Computed values

GaSe:Zn (N_Zn = 10^17.5 cm⁻³, T_growth = 900 °C, anion share = 1) by VASP (PBEsol with hybrid band edges) => log10 hole carrier concentration (cm-3) 15.40, decimal logarithm of the solubility in atoms per cubic centimetre 18.09, supersaturation (μ − μ_sat) -0.244 eV
4H-SiC:Al ([Al] = 10^20.65 cm⁻³, growth temperature 2200 °C, anion share 1) by our DFT code (r2SCAN) (remark: in holes, at the solubility limit) => log10 of the maximum achievable doping in cm⁻³ 20.65
PdCu5 in F-43m by DFT (PBE) => formation enthalpy 0.0 eV atom⁻¹
TiAl3-type HfGa3(101) slab by r2SCAN meta-GGA => electron work function 4.5 eV
GaP with 47% InP, doped with 10^18.8 cm⁻³ Mg and 10^18.65 cm⁻³ Te, grown at 1000 °C with anion share 0.68 and 10^−4 bar of hydrogen, annealed at 600 °C by VASP (PBEsol) => log10 hole carrier concentration (cm-3) 18.26, decimal logarithm of the solubility in atoms per cubic centimetre 19.38, supersaturation (μ − μ_sat) -0.146 eV
Co2VAl in Fm-3m by r2SCAN meta-GGA => net magnetization 0.5 Bohr magnetons per atom; vs measured: saturation moment per atom 0.487 μB (Heusler)
HfO2: polar orthorhombic HfO2 with 2 Si and 2 H added, and 2 Hf removed, structure 3813ba by our DFT code (PBEsol) => ΔE vs. initial structure -2.36 eV
Ge point defect in the Al48N48 host by our DFT code (r2SCAN, Freysoldt) => energy depth of the (+/−) defect level 0.746 eV, U parameter of the defect centre -0.888 eV, optical ionization energy E_opt 2.39 eV
AlOF in Pmmn by r2SCAN+D4 => calculated min. direct gap 6.67 eV
Pt(111) slab by r2SCAN meta-GGA => surface energy γ 1.7 J/m2; vs measured: Pt (Fm-3m): mean surface energy 2.28 J/m² (at the melting point)
Na3Al3P4O16 in R-3 by a learned potential, on a structure that the potential relaxed and DFT didn't => equilibrium volume V0 from ML force field relaxation only (no DFT relaxation) 10.72 Å^3/atom, formation energy from a machine-learning potential on its own relaxed structure without DFT relaxation -2.841 eV atom⁻¹, ΔE_MLIP vs. competing phases (MLIP-relaxed, not DFT-relaxed) 52 meV/atom
pyrite-type SnO2 in Pa-3 by r2SCAN meta-GGA => net magnetization 0.0 Bohr magnetons per atom
B6P in R-3m by r2SCAN+rVV10 => incompressibility 209 GPa; vs measured: bulk modulus 192 GPa (rhombohedral, alpha-boron related, powder, 300 K, synchrotron X-ray diffraction in diamond anvil cell)
Pt2Be in I4/mcm by DFT (PBE) => calculated energy band gap 0.0 eV
CsReO4 in I41/a by r2SCAN meta-GGA => theoretical density 4.95 g cm⁻³, energy above the lowest-energy combination of other phases -200 meV/atom, atomization energy per atom 5.32 eV atom⁻¹; vs measured: CsReO4 (orthorhombic H0_4, Pnma): density 4.99 g/cm³
Cs2Ag2GeS4 in P2/c by r2SCAN meta-GGA => theoretical density 4.21 g cm⁻³, energy above the lowest-energy combination of other phases 36 meV/atom, atomization energy per atom 3.31 eV atom⁻¹